SevenNet-0 (machine-learned potential) run on LiO2Cl (space group Cmcm) (remark: doubtful: it relaxed to a cell whose proportions differ from the given one's by over 8%) finished: cell volume per atom = 16.2 Å3/atom; vs measured: LiO2Cl (P42/ncm): volume 14.35 Å³/atom (293 K, diffraction)
DFT (PBEsol) run on CrAu3 (space group Pm-3m), -1% biaxial strain in the (001) plane (remark: doubtful) finished: magnetocrystalline anisotropy energy (positive for an easy axis) = 0.058 meV per atom
MACE-MPA-0 (machine-learned potential) run on Ca2Mo2NO5 (space group P4/mmm, no. 123) finished: incompressibility = 161 GPa
PET-MAD-S 1.6 (machine-learned potential) run on Cd4SSeTe2 (space group I-42m) finished: lowest zone-centre optic mode frequency (negative when imaginary) = 40.52 1/cm
DSH run on C10H16N4O4 (space group P21/c, no. 14), under 3 GPa pressure finished: calculated energy band gap = 6.76 eV
SevenNet-0 (machine-learned potential) run on Li2HgGeS3Se (space group Cc) finished: speed of sound (shear waves, polycrystal) = 1.720 km/s, θD^el = 200.8 K
hybrid DFT (HSE06) run on NdRu2AsP (space group I4mm) finished: electronic density of states near the Fermi level (within about 0.2 eV) = 0.864 states/eV per atom, spin polarization near the Fermi level = 64.36 %, largest atomic spin magnetic moment = 3.431 Bohr magnetons
AM05 run on Hf3NbS8 (space group R-3m, no. 166) finished: calculated energy band gap = 0.00 eV
DFT (PBEsol) run on rhombohedral Al4C3 (space group R-3m) finished: incompressibility = 166 GPa; vs measured: bulk modulus 233 GPa
hybrid DFT (HSE06) run on NiPtTe10 (space group C2/m, no. 12), under biaxial strain of -1% in the (001) plane finished: electronic density of states near the Fermi level (within about 0.4 eV) = 0.291 states/eV per atom
HSE06+D3 run on 4H-stannic sulfide, -1% uniaxial deformation along [11-20] finished: mean ε_trans = 0.260 %
DFT (r2SCAN) run on In2N (space group P63mc), on the lattice of Sc2N finished: mean distance to the closest neighbouring atom = 2.325 Å, mean distance d_avg of the 3 nearest atoms from the In site = 2.335 Å
DFT (r2SCAN) run on Ta2MoSi2C5 (space group P3m1) finished: electronic density of states near the Fermi level (within about 0.4 eV) = 0.376 states/eV per atom
vdW-DF-cx run on CdSnSSe (space group P63mc, no. 186) finished: mh* (harmonic average over directions) = 0.656 m₀
HSEsol run on MnFeB8 (space group P2/m, no. 10) finished: electronic density of states near the Fermi level (within about 0.2 eV) = 0.093 states/eV per atom, spin polarization near the Fermi level = -36.50 %, largest atomic spin magnetic moment = 0.818 Bohr magnetons
AM05 run on Ta2WMoN4 (space group P3m1, no. 156), under 8 GPa pressure finished: electronic density of states near the Fermi level (within about 0.2 eV) = 0.297 states/eV per atom